DFT results

Ba3AlO4F in I4/mcm, no. 140; HSE06; computed band gap: 5.52 eV
Fe3Pt4Cu in P4/mmm; r2SCAN; magnetic moment: 1.36 μB/atom
chrysene (C18H12), P = 2 GPa; SCC-DFTB+LJ (tight binding); computed band gap: 2.81 eV [measured: C18H12 (C2/c) at ambient pressure: optical gap = 3.3 eV (20 K, transmission EELS)]
Ta3Pb3C4Ge2 in Pmm2, no. 25; PET-OMAD-S (machine-learned potential); lowest optical phonon at the zone centre (negative if imaginary): -63.88 cm⁻¹
TiIr2 intermetallic in Fd-3m, no. 227; HSE06 (remark: without LO-TO splitting); highest zone-center phonon: 288 cm-1
Ni2Cu3Au3 in P2/m; vdW-DF-cx; magnetic moment: 0.05 μB/atom
Ba4PdCuZn2 intermetallic in P-6m2, no. 187; HSE06+D3(BJ); density of states within about 0.2 eV of the Fermi level: 0.867 states/eV per atom
strontium palladium arsenide SrPdAs in P-6m2, no. 187; LDA (VWN); mean Fermi velocity: 5.575 10⁵ m/s
Ga2S2Te in I41md, no. 109, ε_[100] = +0.5%, uniaxial; DSH; computed smallest direct gap: 3.602 eV
Y3PdIn5 in P-62m; HSE06; density of states within about 0.2 eV of the Fermi level: 0.247 states/eV per atom; shear modulus (Hill average): 50.88 GPa; Young's modulus (Hill average): 124.7 GPa; elastic constant C11: 134.6 GPa; elastic constant C12: 43.38 GPa; elastic constant C13: 49.88 GPa
RhPtAg2Al4 intermetallic in P4mm, no. 99; r2SCAN; density of states within about 0.2 eV of the Fermi level: 0.319 states/eV per atom
AgCuAu3Sn3 intermetallic in P3m1, no. 156, (10-10) plane strained biaxially by +1.5%; PBEsol; density of states within about 0.2 eV of the Fermi level: 0.377 states/eV per atom; mean in-plane stress, positive in tension: 0.946 GPa
cobalt cadmium copper silicide Co6CdCu2Si3 in Cmmm, no. 65; HISS (remark: doubtful: a missing or small moment may come from starting with too little spin, or none); density of states within about 0.4 eV of the Fermi level: 0.253 states/eV per atom
lithium cadmium silicide Li2CdSi in F-43m, no. 216; r2SCAN; electron effective mass: 0.40 m_e
Al5PSb4 in I-4, no. 82, P = 3 GPa; r2SCAN; lattice constant a: 9.395 Å; lattice constant c: 5.947 Å; density: 4.131 g/cm³; mean distance to the nearest neighbour: 2.495 Å
Mn3GeN2 in P63/mmc, no. 194; r2SCAN; density of states within about 0.4 eV of the Fermi level: 0.438 states/eV per atom; spin polarisation near the Fermi level: 11.10 %; largest spin moment on one atom: 3.778 μB